## Cu2InMnSe4 [I-42m]
hybrid DFT (HSE06) results
formation energy per atom: -0.57 eV/atom

## AlAgIrMg [F$\bar{4}$3m], at the lattice parameters of MgIrRhAl
DFT (r2SCAN) results
N(E) within ~0.2 eV of E$_F$: 0.303 states/eV per atom
mean magnitude of the group velocity on the Fermi surface: 9.513 10⁵ m/s
direction-averaged ω$_p$: 7.597 eV
directionally averaged resistivity–mean free path product: 9.038 10⁻¹⁶ Ω m²

## barium titanium nitride BaTiN2 [P4/nmm]
r²SCAN+rVV10 results
remark: doubtful
electron effective mass: 0.30 m_0

## Zn$_4$LaBa [P6/mmm]
BLYP results
mean atomic volume: 26.6 A^3/atom

## Cr3Si-type PtMo$_3$
DFT-PBEsol results
formation energy per atom: -0.12 eV/atom

## AlCuF$_6$ [R$\bar{3}$]
SOGGA11 results
mean atomic volume: 12.9 A^3/atom

## CuScS$_2$ [P$\bar{4}$2$_1$m]
DFT-PBEsol results
mean atomic volume: 17.1 A^3/atom
expt.: CuScS2 (P3m1): volume 18.40 Å³/atom (diffraction)

## Al4InP3Se3 [Pmm2]
MACE-MPA-0 (machine-learned potential) results
B$_0$: 52 GPa

## ferroelectric NbLiO$_3$
HISS results
calculated minimum direct energy gap: 5.885 eV
expt.: smallest direct gap 3.8 eV (single crystal, optical absorption)

## Cs2PdTe2 [Immm]
hybrid DFT (HSE06) results
mean atomic volume: 39.1 A^3/atom

## W$_7$Mo$_2$ [P$\bar{3}$m1], at the lattice parameters of Ti$_2$W$_7$
DFT-PBEsol results
room-temperature resistivity: 5.9 μΩ cm

## wurtzite CdS [P6$_3$mc]
DFT (LDA) results
mean atomic volume: 24.1 A^3/atom
expt.: volume 25.12 Å³/atom (diffraction)

## Cu$_4$ZrLi [F$\bar{4}$3m], [110]–[001] shear strain: +1.5%
DFT (r2SCAN) results
average nearest-neighbour interatomic distance: 2.562 Å
distance from copper to the closest atom in its first coordination shell: 2.416 Å
distance from Cu to its farthest first-shell neighbor: 2.478 Å

## BiInAg$_2$Cl$_6$ [R3], at the lattice parameters of Na$_2$InBiCl$_6$
hybrid DFT (HSE06) results
calculated minimum direct energy gap: 3.803 eV

## Hg$_4$Sn$_2$Se$_5$Te [P3m1]
PET-OMAD-S (machine-learned potential) results
mean atomic volume: 30.6 A^3/atom

## Co$_2$CsP$_2$ [I4/mmm]
SevenNet-0 (machine-learned potential) results
remark: without LO-TO splitting
maximum zone-center phonon frequency (no LO-TO splitting): 348 1/cm